Simulation summary

[PET-MAD-S 1.6 (machine-learned potential)] monoclinic HfTaPd10 (No. 12): energy of formation = -0.54 eV per atom
[r²SCAN+rVV10] orthorhombic GeNb3C3Sn (No. 25), (001)-plane biaxial strain: +1.5%: longest distance from C to its first shell of neighbours = 2.184 Å, strain normal to the (001) plane = -1.978 %
[DFT (PBEsol)] YCuOTe (P4/nmm): energy of formation = -1.89 eV per atom
[DFT (PBEsol)] LaCu2B2C (I4/mmm): volume = 12.1 Å³ per atom
[r2SCAN meta-GGA] CaNbNO2 (P4mm) (remark: doubtful): mean electron mass = 0.68 electron masses
[r2SCAN meta-GGA] monoclinic Pb5Se4Te (No. 12): lattice constant a = 14.65 Å, lattice constant b = 4.418 Å, lattice constant c = 10.83 Å, density = 8.054 g/cm³, mean distance to the nearest neighbour = 3.089 Å, β of the conventional cell = 119.5 °
[PET-OMat-S (machine-learned potential)] monoclinic CdPb3Sn2S6 (No. 6), under an applied pressure of 3 GPa (remark: without LO-TO splitting): top optical phonon = 247 cm⁻¹
[r2SCAN meta-GGA] tetragonal B2NAs (No. 115), under an applied pressure of 2.5 GPa: change in volume = -1.181 %
[HSE06 hybrid DFT] tetragonal La3Ni2Au (No. 123): density of states within about 0.2 eV of the Fermi level = 0.728 states/eV per atom, shear modulus (Hill average) = 16.29 GPa, Young's modulus (Hill average) = 45.17 GPa, elastic constant C11 = 105.8 GPa, elastic constant C12 = 42.92 GPa, elastic constant C13 = 47.62 GPa
[rVV10] tetradymite-type Bi2Se2Te, (0001)-plane biaxial strain: -0.75%: volume = 31.7 Å³ per atom [measured: unstrained Bi2Se2Te (R-3m): volume = 29.43 Å³/atom (diffraction)]
[RPA@r²SCAN] tetragonal TaGe2 (No. 139): energy of formation = -0.19 eV per atom
[r2SCAN meta-GGA] tetragonal Ba2TlO3Br (No. 129): density = 6.801 g/cm³, mean distance to the nearest neighbour = 2.485 Å, lattice constant a = 4.375 Å, lattice constant c = 15.48 Å, mean distance from the Tl site to its 5 nearest neighbours = 2.212 Å
[DFT (PBEsol)] tetragonal CaCo2SiP (No. 107): resistivity times mean free path, ρλ (in the basal plane) = 13.78 10⁻¹⁶ Ω m², resistivity times mean free path, ρλ (along c) = 12.87 10⁻¹⁶ Ω m², Poisson's ratio (Hill average) = 0.216, longitudinal speed of sound in a polycrystal = 7.001 km/s, transverse speed of sound in a polycrystal = 4.213 km/s, elastic Debye temperature = 577.0 K
[AM05] tetragonal Cu2ZnI4 (No. 111) (remark: without LO-TO splitting): top optical phonon = 172 cm⁻¹
[DFT (PBEsol)] tetragonal IrNiIn4 (No. 123) (remark: without LO-TO splitting): top optical phonon = 184 cm⁻¹
[HSE06 hybrid DFT] monoclinic CuGaSeS (No. 9): calculated band gap = 1.75 eV [measured: CuGaSeS (I-42d): optical gap = 1.92 eV (absorption)]
[PET-MAD-S 1.6 (machine-learned potential)] trigonal TaV5 (No. 164): shear modulus (Hill average) = 34.38 GPa, Young's modulus (Hill average) = 95.64 GPa, elastic constant C11 = 190.1 GPa, elastic constant C12 = 124.3 GPa, elastic constant C13 = 125.6 GPa, elastic constant C33 = 185.1 GPa
[r2SCAN meta-GGA] YScCu2Ga2 (P-3m1), at 9 GPa: density of states within about 0.2 eV of the Fermi level = 0.376 states/eV per atom
[HSE06 hybrid DFT] monoclinic MgC2 (No. 12): calculated smallest direct gap = 4.656 eV
[MACE-MPA-0 (machine-learned potential)] rhombohedral BiFeO3 (remark: without LO-TO splitting): top optical phonon = 558 cm⁻¹ [measured: highest zone-centre phonon = 525 cm⁻¹ (rhombohedral R3c, bulk sample, E mode, Raman spectroscopy)]
[PET-OMat-S (machine-learned potential)] monoclinic Ba4Y3LuO10 (No. 8), (010)-plane biaxial strain: -2%: volume = 18.5 Å³ per atom
[HSE06 hybrid DFT] cubic Pb2AlTaO6 (No. 225): calculated smallest direct gap = 3.779 eV
[r2SCAN meta-GGA] cubic K2PdH6 (No. 225): density = 2.353 g/cm³, mean distance to the nearest neighbour = 1.912 Å, lattice constant a = 8.134 Å, mean distance from the K site to its 12 nearest neighbours = 2.904 Å
[PET-MAD-S 1.6 (machine-learned potential)] rhombohedral Sc2ZrN2 (No. 166): elastic constant C44 = 35.77 GPa, Poisson's ratio (Hill average) = 0.260